Within DFT (LDA), WZ indium arsenide (ε_biax = +3% in the (0001) plane) is found to have a cell volume per atom of 28.7 Å3/atom. In experiments on unstrained InAs (F-43m), the volume is 27.79 Å³/atom (diffraction).
Within PET-MAD-S 1.6+D3(BJ) (machine-learned potential), monoclinic BiSb3Se2Te4 [Cm, monoclinic] (+1.5% [010] uniaxial strain) is found to have a cell volume per atom of 31.5 Å3/atom.
Within DFT-PBEsol, VNbO4 [P21] is found to have a cell volume per atom of 10.8 Å3/atom.
Within PBE+U, monoclinic Cr2V4O11 [C2/m, monoclinic] is found to have a cell volume per atom of 11.7 Å3/atom.
Within DFT-r2SCAN, eta-AuSn4 [Ccce, orthorhombic] is found to have a cell volume per atom of 25.5 Å3/atom. In experiments on AuSn4 (Aea2), the volume is 24.84 Å³/atom (diffraction).
rhombohedral Sc2TiBiO6 [R3, rhombohedral] was studied in MACE-MPA-0 (machine-learned potential), where its cell volume per atom equals 12.7 Å3/atom.
Within MACE-MPA-0 (machine-learned potential), WMoO6 [P4mm] (+2% biaxial strain in the (001) plane) is found to have a cell volume per atom of 14.9 Å3/atom.
tetragonal ordered Cd0.5Zn0.5Te [P-4m2, tetragonal] was studied in DFT-PBE, where its cell volume per atom equals 32.2 Å3/atom.
Within DFT-PBEsol, tetragonal Sr2Mg3As2O2 [I4/mmm, tetragonal] is found to have a cell volume per atom of 18.5 Å3/atom.
Within DFT-r2SCAN, V2MoRu [Fm-3m] (at 3 GPa) is found to have a cell volume per atom of 13.7 Å3/atom.
Within PET-OMAD-S (machine-learned potential), zinc-blende ZnSe [F-43m] (-2.25% biaxial strain in the (110) plane) is found to have a cell volume per atom of 21.8 Å3/atom. Experimentally, unstrained ZnSe (F-43m) has a volume of 22.76 Å³/atom (diffraction).
RbRu2Ge2 [Fddd] (+2% biaxial strain in the (100) plane) was studied in DFT-PBE, where its cell volume per atom equals 22.6 Å3/atom.
Ruddlesden–Popper Li2SrNb2O7 [I4/mmm, tetragonal] (ε_biax = -2% in the (001) plane) was studied in PET-OMat-S (machine-learned potential), where its cell volume per atom equals 12.2 Å3/atom. Measurements on unstrained Li2SrNb2O7 (I4/mmm) find a volume of 11.76 Å³/atom (diffraction).
orthorhombic ordered Sn0.25Si0.75 [Pmn21, orthorhombic] was studied in DFT-r2SCAN, where its cell volume per atom equals 23.4 Å3/atom.
orthorhombic ruthenium disulfide [Pnnm, orthorhombic] was studied in DFT-PBE, where its cell volume per atom equals 15.7 Å3/atom. In experiments on RuS2 (Pa-3), the volume is 14.72 Å³/atom (diffraction).
monoclinic As4SeO [Pc, monoclinic] (pressure: 1 GPa) was studied in r2SCAN+D3(BJ), where its cell volume per atom equals 19.7 Å3/atom.
orthorhombic ordered PbHf0.5Ti0.5O3 [Pmm2, orthorhombic] (ε_biax = +1% in the (001) plane) was studied in DFT-PBEsol, where its cell volume per atom equals 13.5 Å3/atom.
orthorhombic Cu5CoSn2 [Pmm2, orthorhombic] (pressure: 5 GPa) was studied in DFT-r2SCAN, where its cell volume per atom equals 13.2 Å3/atom.
Within DFT-r2SCAN, monoclinic Hf2TiNbN4 [P2/m, monoclinic] is found to have a cell volume per atom of 10.9 Å3/atom.
Within PBE+D3(BJ), trigonal ordered In0.25Ga0.75Te0.25Se0.75 [P3m1, trigonal] (ε_biax = -0.75% in the (0001) plane) is found to have a cell volume per atom of 26.8 Å3/atom.
rhombohedral ordered Ge2.5Si0.5N4 [R-3m, rhombohedral] (ε_biax = -1% in the (10-10) plane) was studied in MACE-MPA-0 (machine-learned potential), where its cell volume per atom equals 9.7 Å3/atom.
Within DFT-PBEsol, cubic lanthanum zinc titanate [Fm-3m, cubic] is found to have a cell volume per atom of 11.9 Å3/atom. Experimentally, La2ZnTiO6 (P21/c) has a volume of 12.33 Å³/atom (diffraction).
rhombohedral Co3Ni2Si10 [R-3m, rhombohedral] (ε_biax = -2.4% in the (11-20) plane) was studied in DFT-PBE, where its cell volume per atom equals 12.6 Å3/atom.
Within DFT-PBEsol, tetragonal ordered In0.5Al0.5Sb [P-4m2, tetragonal] (ε_biax = +1% in the (001) plane) is found to have a cell volume per atom of 32.0 Å3/atom.
rhombohedral Li16Ta2N8O [R-3, rhombohedral] (ε_biax = -1.5% in the (0001) plane) was studied in MACE-MPA-0 (machine-learned potential), where its cell volume per atom equals 9.7 Å3/atom.
monoclinic Ba2LaTaO6 [C2/m, monoclinic] was studied in PET-OMat-S (machine-learned potential), where its cell volume per atom equals 16.6 Å3/atom.
Within DFT-r2SCAN, NaCl-type tin antimonide (ε_biax = +2% in the (001) plane) is found to have a cell volume per atom of 30.0 Å3/atom. In the lab, unstrained SnSb (Fm-3m) shows a volume of 28.79 Å³/atom (diffraction).
Sr2HfNbO6 [P4/mmm] (+1.5% uniaxial strain along [110]) was studied in DFT-PBE, where its cell volume per atom equals 13.9 Å3/atom.
Within DFT-PBE, trigonal PbGe2Te3 [P-3m1, trigonal] (ε_biax = +1% in the (0001) plane) is found to have a cell volume per atom of 30.0 Å3/atom.
Sn [Pm-3m] was studied in rev-vdW-DF2, where its cell volume per atom equals 28.9 Å3/atom. In the lab, Sn (I41/amd) shows a volume of 27.05 Å³/atom (diffraction).
Within MACE-MPA-0 (machine-learned potential), rhombohedral CdMg6Se2Te5 [R3m, rhombohedral] is found to have a cell volume per atom of 32.5 Å3/atom.
Within DFT-r2SCAN, cubic palladium [Fm-3m, cubic] is found to have a cell volume per atom of 15.0 Å3/atom. When it is measured, the volume is 14.71 Å³/atom (diffraction).